beta-NaSn: calculated and measured properties

Volume
- calculated, DFT-r2SCAN: 29.68 Å³/atom
- expt.: 29.73 Å³/atom (diffraction)
- expt.: 29.85 Å³/atom (295 K, diffraction)

Formation energy
- calculated, DFT-r2SCAN: -0.264 eV/atom
- expt.: -12 kcal/mol, or -0.26 eV/atom (formation enthalpy, 298 K)